DFT results

According to PET-OMAD-S (machine-learned potential), ordered Ca0.5Sr0.5TiO3 (space group No. 123) (remark: without LO-TO splitting) has an ω_max(Γ) of 818 cm⁻¹.
According to PW91, sodium bismuth titanate (space group No. 99) (remark: doubtful: it relaxed to a cell whose proportions differ from the given one's by over 8%; without LO-TO splitting) has an ω_max(Γ) of 774 cm⁻¹.
At the DFT (PBEsol) level, hafnium oxide (space group No. 29) (remark: without LO-TO splitting) shows an ω_max(Γ) of 726 cm⁻¹. In experiments on HfO2 (monoclinic, P21/c), the highest zone-centre phonon is 774 cm⁻¹ (highest Raman-active mode, Raman spectroscopy).
At the SevenNet-l3i5 (machine-learned potential) level, Ge3CO8 (space group No. 65) (remark: doubtful: it relaxed to a cell whose proportions differ from the given one's by over 8%; without LO-TO splitting) shows an ω_max(Γ) of 848 cm⁻¹.
At the DFT (PBEsol) level, cadmium silicon phosphide chalcopyrite (remark: without LO-TO splitting) shows an ω_max(Γ) of 476 cm⁻¹.
At the GFN1-xTB (tight binding) level, ordered Si0.5Ge0.5 (space group No. 166) (remark: without LO-TO splitting) shows an ω_max(Γ) of 390 cm⁻¹. When Si0.5Ge0.5 (diamond-type random alloy, Fd-3m) is measured, the highest zone-centre phonon is 490 cm⁻¹ (film, 300 K, Raman scattering).
At the DFT (PBE) level, cubic zinc sulfide (remark: without LO-TO splitting) shows an ω_max(Γ) of 261 cm⁻¹. Experimentally, ZnS (F-43m) has a highest zone-centre phonon of 276.9 cm⁻¹ (inelastic neutron scattering at room temperature).
According to SevenNet-0+D3(BJ) (machine-learned potential), a 2D form of zirconium disulfide (isotropic in-plane strain of +1%) (remark: without LO-TO splitting) has an ω_max(Γ) of 318 cm⁻¹.
According to PET-OMat-S (machine-learned potential), CaF2-type cobalt disilicide (under 3 GPa pressure) (remark: without LO-TO splitting) has an ω_max(Γ) of 351 cm⁻¹.
According to rigid-ion Morse (force field), titanium orthosilicate (space group No. 166) (remark: without LO-TO splitting) has an ω_max(Γ) of 1113 cm⁻¹.
According to DFT (PBEsol), Al3As2Sb (space group No. 156) (in the unit cell of Ga3As2Sb) (remark: without LO-TO splitting) has an ω_max(Γ) of 372 cm⁻¹.
At the PET-OMat-S (machine-learned potential) level, Na4Cr4PAs3 (space group Pmm2) (remark: without LO-TO splitting) shows an ω_max(Γ) of 348 cm⁻¹.